Relaxed structures from a DFT study of 2H-WSe2 (P63/mmc) with Br on 6.25% of the Se sites (2.0×10²¹ cm⁻³); bulk layered crystal, periodic array of neutral dopants, at the undoped r2SCAN+rVV10 lattice

They can include metastable forms, forms that only their symmetry keeps from distorting, and reference structures, such as a clean host or a free molecule. Many lattices were held, and may come from another functional.

A doped cell (W8Se15Br), relaxed in r2SCAN+rVV10 on the undoped crystal's lattice:
{"group": "P3m1", "cell": {"a": 6.6, "c": 13.151}, "sites": [["Br", "1b", "1/3", "2/3", 0.6155], ["Se", "1a", 0, 0, 0.1229], ["Se", "1a", 0, 0, 0.3771], ["Se", "1b", "1/3", "2/3", 0.8738], ["Se", "3d", 0.0001, 0.5, 0.1229], ["Se", "3d", 0.3318, 0.1659, 0.6223], ["Se", "3d", 0.3344, 0.1672, 0.8788], ["Se", "3d", 0.5001, 0.0001, 0.3769], ["W", "1a", 0, 0, 0.7505], ["W", "1b", "1/3", "2/3", 0.25], ["W", "3d", 0.333, 0.1665, 0.25], ["W", "3d", 0.505, 0.01, 0.7508]]}
